First-principles data

Zr2Co2Ag (Immm), on the lattice of Zr2Co2Cu
functional: PET-OMat-S (machine-learned potential)
frequency of the lowest Γ-point optical mode (negative values denote imaginary frequencies): 117.7 cm^-1

NaMg4Sb3 (P4/mmm), at 2 GPa
functional: DFT-PBEsol
calculated E_gap: 0.00 eV

Cd4MgZnSe5Te (Cm), -3% biaxial strain in the (001) plane
functional: DFT-HSE06
calculated minimum direct band gap: 1.573 eV
E(ε) − E(0): 11.20 meV atom⁻¹
average in-plane stress (tensile positive): -2.134 GPa

ordered Cd0.4Hg0.6S0.2Te0.8 (Cm)
functional: DFT (LDA)
formation energy per atom: -0.20 eV atom⁻¹

ordered Cd0.8Zn0.2S0.2Te0.8 (R3m), -0.5% biaxial strain in the (11-20) plane
functional: DFT-r2SCAN
V/N: 31.6 Å^3/atom

ordered In0.4Ga0.6P0.6As0.4 (R3m), +1.5% biaxial strain in the (11-20) plane, other dimensions held
functional: DFT-PBEsol
E(ε) − E(0): 5.323 meV atom⁻¹
average in-plane stress (tensile positive): 2.366 GPa

C15 TiCr2, +3% biaxial strain in the (001) plane
functional: revTPSS
V/N: 13.3 Å^3/atom
measured: unstrained TiCr2 (P63/mmc): volume = 14.05 Å³/atom (diffraction)

BaGeF6 (Fm-3m)
functional: DFT (LDA)
compression modulus: 59 GPa

HgGaCl4 (P-1)
functional: HSE06+D3(BJ)
calculated minimum direct band gap: 4.107 eV

PbB2SO2F2 (Cm)
functional: BEEF-vdW
V/N: 13.8 Å^3/atom

MgRhZn (Imma), on the lattice of MgAgZn
functional: mBEEF
density of states within about 0.2 eV of the Fermi energy: 0.773 states/eV per atom

MgO, -2% uniaxial strain along [001]
functional: optPBE-vdW
calculated E_gap: 4.81 eV
measured: unstrained MgO (Fm-3m): band gap = 7.83 eV

Al4BNSb4 (R3m)
functional: DFT-HSE06
density of states within about 0.2 eV of the Fermi energy: 0.080 states/eV per atom

ordered In0.5Ga0.5As0.25Sb0.25P0.5 (Pm), at 1 GPa
functional: DFT-r2SCAN
V/N: 25.2 Å^3/atom

SnCd2Hg2Se5 (I-4m2)
functional: DFT-PBEsol
remark: without LO-TO splitting
highest optical phonon frequency at Γ: 178 cm^-1

InAl5GaP4Sb3 (Cm)
functional: PET-OMat-S+D3(BJ) (machine-learned potential)
compression modulus: 65 GPa